Computed values

We ran r2SCAN+U on FeGe3O8 in Cmmm and found that its cell volume per atom is 9 Å³ per atom.
We ran r2SCAN meta-GGA on BaSrGe₂O₆ in Fm3̄m, No. 225 and found that its cell volume per atom is 12 Å³ per atom.
When CaTmNiGe₃ in Pmmn, No. 59 is calculated with r2SCAN meta-GGA, the cell volume per atom is 19 Å³ per atom.
We ran r2SCAN+rVV10 on MnNi₃N in Pmmm, No. 47 and found that its cell volume per atom is 10 Å³ per atom.
We ran r2SCAN+U on Cr₃V₅O₁₆ in P1, No. 1 and found that its cell volume per atom is 10 Å³ per atom.
When NaV₂F₆ in P4/nbm, No. 125 is calculated with r2SCAN+U, the cell volume per atom is 13 Å³ per atom.
We ran r2SCAN meta-GGA on SnMo₃Se₃ in P6₃/m, No. 176 and found that its cell volume per atom is 21 Å³ per atom.
We ran r2SCAN+rVV10 on Cs₄Au₃I₁₃ in Im3̄, No. 204 and found that its cell volume per atom is 43 Å³ per atom.
We ran r2SCAN+rVV10 on half-Heusler LiAlSi and found that its cell volume per atom is 17 Å³ per atom. Experiment gives it a volume of 17.38 Å³/atom (diffraction).
We ran r2SCAN meta-GGA on GdNbB₄ in P6/mmm, No. 191 and found that its cell volume per atom is 11 Å³ per atom.
When Bi6O11 in C2 (no spin) is calculated with r2SCAN meta-GGA, the cell volume per atom is 16 Å³ per atom.
When Cs₂NaScH₆ in Fm3̄m, No. 225 is calculated with r2SCAN meta-GGA, the cell volume per atom is 18 Å³ per atom.
We ran r2SCAN+rVV10 on Ca₂AuBi in P2₁/m, No. 11 and found that its cell volume per atom is 28 Å³ per atom.
We ran r2SCAN+rVV10 on BaGa2Ge2O8 in C2/c and found that its cell volume per atom is 16 Å³ per atom. Experiment gives it a volume of 15.65 Å³/atom (diffraction).
When DyRhPt₆ in Fm3̄m, No. 225 is calculated with r2SCAN meta-GGA, the cell volume per atom is 16 Å³ per atom.
When NaPrTe₂ in R3̄m, No. 166 is calculated with DFT (PBE), the cell volume per atom is 34 Å³ per atom. As measured, NaPrTe2 (Fd-3m) has a volume of 33.19 Å³/atom (diffraction).